DFT results

Formula & Space group & Case & experiment & Theory & Remark & Result \\
\hline
FeCo₅Ge₃ & No. 193 & - & - & PET-OMat-S (machine-learned potential) & - & c44 27.21 GPa; VRH Poisson's ratio 0.376; longitudinal sound velocity vl (polycrystalline) 5.205 km/s; transverse elastic wave velocity in the polycrystal 2.324 km/s; θD from the mean sound velocity 342.7 K \\
CsAgCdSe2 & I-4m2 & - & - & SevenNet-0 (machine-learned potential) & - & c44 5.63 GPa; VRH Poisson's ratio 0.298; longitudinal sound velocity vl (polycrystalline) 2.058 km/s; transverse elastic wave velocity in the polycrystal 1.103 km/s; θD from the mean sound velocity 116.9 K \\
Zn₂PbSe₄ & No. 121 & on the lattice of Zn2SnSe4 & - & GGA-PBEsol & doubtful: differences from other cells or methods may come from unequal k-meshes, smearings or other settings & c44 25.78 GPa \\
ZrPd₄Au₄ & No. 139 & - & - & EAM (force field) & - & c44 45.11 GPa; VRH Poisson's ratio 0.410; longitudinal sound velocity vl (polycrystalline) 3.649 km/s; transverse elastic wave velocity in the polycrystal 1.426 km/s; θD from the mean sound velocity 187.6 K \\
Ti₂Ni₃Cu₃ & No. 155 & - & - & EAM (force field) & - & c44 42.11 GPa; VRH Poisson's ratio 0.417; longitudinal sound velocity vl (polycrystalline) 4.247 km/s; transverse elastic wave velocity in the polycrystal 1.605 km/s; θD from the mean sound velocity 229.5 K \\
TiMnInC & No. 186 & - & - & SevenNet-0 (machine-learned potential) & - & c44 45.68 GPa; VRH Poisson's ratio 0.284; longitudinal sound velocity vl (polycrystalline) 4.524 km/s; transverse elastic wave velocity in the polycrystal 2.486 km/s; θD from the mean sound velocity 348.8 K \\
Mg₆SnAl & No. 123 & on the lattice of Mg6GaAl & - & SevenNet-l3i5 (machine-learned potential) & - & c44 6.97 GPa; VRH Poisson's ratio 0.415; longitudinal sound velocity vl (polycrystalline) 4.686 km/s; transverse elastic wave velocity in the polycrystal 1.785 km/s; θD from the mean sound velocity 219.1 K \\
Mn₃Zn & No. 166 & - & - & PET-OMat-S (machine-learned potential) & - & c44 61.22 GPa; VRH Poisson's ratio 0.115; longitudinal sound velocity vl (polycrystalline) 4.567 km/s; transverse elastic wave velocity in the polycrystal 3.012 km/s; θD from the mean sound velocity 432.8 K \\
CaHfO₃ & No. 148 & - & - & MACE-MPA-0 (machine-learned potential) & - & c44 51.86 GPa; VRH Poisson's ratio 0.302; longitudinal sound velocity vl (polycrystalline) 5.590 km/s; transverse elastic wave velocity in the polycrystal 2.974 km/s; θD from the mean sound velocity 412.7 K \\
MgBeCd₂Te₄ & No. 156 & on the lattice of MgBeZn2Te4 & - & PET-MAD-S 1.6 (machine-learned potential) & - & c44 8.06 GPa; VRH Poisson's ratio 0.412; longitudinal sound velocity vl (polycrystalline) 3.756 km/s; transverse elastic wave velocity in the polycrystal 1.452 km/s; θD from the mean sound velocity 160.8 K \\
TaNb₅Ir₂ & No. 115 & - & - & SevenNet-l3i5 (machine-learned potential) & - & c44 38.38 GPa; VRH Poisson's ratio 0.411; longitudinal sound velocity vl (polycrystalline) 4.848 km/s; transverse elastic wave velocity in the polycrystal 1.885 km/s; θD from the mean sound velocity 245.5 K \\
NbB₂ & No. 191 & on the lattice of WB2 & unstrained NbB2 (P6/mmm): Debye temperature 846 K (polycrystal, calorimetric, low-temperature specific heat) & MACE-MPA-0 (machine-learned potential) & - & c44 343.6 GPa; VRH Poisson's ratio 0.176; longitudinal sound velocity vl (polycrystalline) 9.572 km/s; transverse elastic wave velocity in the polycrystal 6.004 km/s; θD from the mean sound velocity 955.1 K \\
NiNbO₃ & No. 167 & - & - & PET-OMat-S (machine-learned potential) & - & c44 109.5 GPa; VRH Poisson's ratio 0.335; longitudinal sound velocity vl (polycrystalline) 7.010 km/s; transverse elastic wave velocity in the polycrystal 3.494 km/s; θD from the mean sound velocity 516.6 K \\
Zr2VW3 & P4/mmm & - & - & MACE-MPA-0 (machine-learned potential) & - & c44 30.47 GPa; VRH Poisson's ratio 0.389; longitudinal sound velocity vl (polycrystalline) 4.372 km/s; transverse elastic wave velocity in the polycrystal 1.861 km/s; θD from the mean sound velocity 240.8 K \\
SrCoCuZn & R3m & - & - & MACE-MPA-0 (machine-learned potential) & - & c44 15.53 GPa; VRH Poisson's ratio 0.259; longitudinal sound velocity vl (polycrystalline) 4.009 km/s; transverse elastic wave velocity in the polycrystal 2.286 km/s; θD from the mean sound velocity 275.2 K \\
Hf3Ta2CrN6 & P3m1 & - & - & MACE-MPA-0 (machine-learned potential) & - & c44 73.36 GPa; VRH Poisson's ratio 0.322; longitudinal sound velocity vl (polycrystalline) 5.762 km/s; transverse elastic wave velocity in the polycrystal 2.950 km/s; θD from the mean sound velocity 446.6 K \\
In₂CoNi₉ & No. 123 & - & - & MACE-MPA-0 (machine-learned potential) & - & c44 102.7 GPa; VRH Poisson's ratio 0.301; longitudinal sound velocity vl (polycrystalline) 5.433 km/s; transverse elastic wave velocity in the polycrystal 2.899 km/s; θD from the mean sound velocity 417.3 K \\
BeZnSi₂As₄ & No. 121 & - & - & MACE-MPA-0 (machine-learned potential) & - & c44 49.96 GPa; VRH Poisson's ratio 0.291; longitudinal sound velocity vl (polycrystalline) 5.408 km/s; transverse elastic wave velocity in the polycrystal 2.938 km/s; θD from the mean sound velocity 354.9 K \\
Hg₂GePbP₄ & No. 82 & - & - & SevenNet-0 (machine-learned potential) & - & c44 18.25 GPa; VRH Poisson's ratio 0.373; longitudinal sound velocity vl (polycrystalline) 3.417 km/s; transverse elastic wave velocity in the polycrystal 1.536 km/s; θD from the mean sound velocity 174.2 K \\
Zr₃PtGa₅ & No. 189 & - & - & MACE-MPA-0 (machine-learned potential) & - & c44 87.34 GPa; VRH Poisson's ratio 0.316; longitudinal sound velocity vl (polycrystalline) 4.761 km/s; transverse elastic wave velocity in the polycrystal 2.469 km/s; θD from the mean sound velocity 315.7 K \\
Ga₃AlBP₅ & No. 160 & - & - & GFN1-xTB (tight binding) & - & c44 37.52 GPa; VRH Poisson's ratio 0.292; estimated Vickers hardness (empirical correlation) 5.836 GPa; longitudinal sound velocity vl (polycrystalline) 6.316 km/s; transverse elastic wave velocity in the polycrystal 3.422 km/s; θD from the mean sound velocity 417.3 K \\
ScHfNi₄Al₂ & No. 187 & - & - & SevenNet-l3i5 (machine-learned potential) & - & c44 46.76 GPa; VRH Poisson's ratio 0.352; longitudinal sound velocity vl (polycrystalline) 5.425 km/s; transverse elastic wave velocity in the polycrystal 2.592 km/s; θD from the mean sound velocity 355.6 K \\
K₂NaGeOF₅ & No. 107 & - & - & SevenNet-l3i5 (machine-learned potential) & - & c44 23.04 GPa; VRH Poisson's ratio 0.254; longitudinal sound velocity vl (polycrystalline) 4.553 km/s; transverse elastic wave velocity in the polycrystal 2.615 km/s; θD from the mean sound velocity 352.4 K \\
BaAl₂TiO₆ & No. 148 & - & - & MACE-MPA-0+D3(BJ) (machine-learned potential) & - & c44 18.31 GPa; VRH Poisson's ratio 0.319 \\
Cs₃Na₃Sb₂ & No. 156 & - & - & MACE-MPA-0 (machine-learned potential) & - & c44 5.03 GPa; VRH Poisson's ratio 0.235; longitudinal sound velocity vl (polycrystalline) 2.384 km/s; transverse elastic wave velocity in the polycrystal 1.402 km/s; θD from the mean sound velocity 129.3 K \\
GdAgOTe & P4/nmm & - & - & GGA-PBEsol & - & c44 33.44 GPa; highest spin moment of any atom 6.842 Bohr magnetons; VRH Poisson's ratio 0.288; longitudinal sound velocity vl (polycrystalline) 3.874 km/s; transverse elastic wave velocity in the polycrystal 2.113 km/s; θD from the mean sound velocity 258.7 K \\
WVPd₄ & No. 123 & - & - & PET-OMat-S (machine-learned potential) & - & c44 94.21 GPa; VRH Poisson's ratio 0.315; longitudinal sound velocity vl (polycrystalline) 4.811 km/s; transverse elastic wave velocity in the polycrystal 2.499 km/s; θD from the mean sound velocity 337.8 K \\
Ba₂Sc₂O₅ & No. 123 & - & - & rigid-ion Morse (force field) & - & c44 41.50 GPa; VRH Poisson's ratio 0.310 \\
YScAu₂Pb₂ & No. 156 & - & - & PET-MAD-S 1.6 (machine-learned potential) & - & c44 33.34 GPa; VRH Poisson's ratio 0.333; longitudinal sound velocity vl (polycrystalline) 3.162 km/s; transverse elastic wave velocity in the polycrystal 1.583 km/s; θD from the mean sound velocity 183.8 K \\
Cr₃Te₄ & No. 148 & - & - & r²SCAN & - & c44 29.38 GPa; VRH Poisson's ratio 0.328; longitudinal sound velocity vl (polycrystalline) 3.091 km/s; transverse elastic wave velocity in the polycrystal 1.564 km/s; θD from the mean sound velocity 183.4 K \\
Sc₂CoGa & No. 123 & - & - & MACE-MPA-0 (machine-learned potential) & - & c44 59.35 GPa; VRH Poisson's ratio 0.273; longitudinal sound velocity vl (polycrystalline) 5.308 km/s; transverse elastic wave velocity in the polycrystal 2.968 km/s; θD from the mean sound velocity 382.6 K \\
HgAl4As4Se & R3m & - & - & PET-OMAD-S+D3(BJ) (machine-learned potential) & - & c44 27.56 GPa; VRH Poisson's ratio 0.304; longitudinal sound velocity vl (polycrystalline) 4.738 km/s; transverse elastic wave velocity in the polycrystal 2.516 km/s; θD from the mean sound velocity 293.8 K \\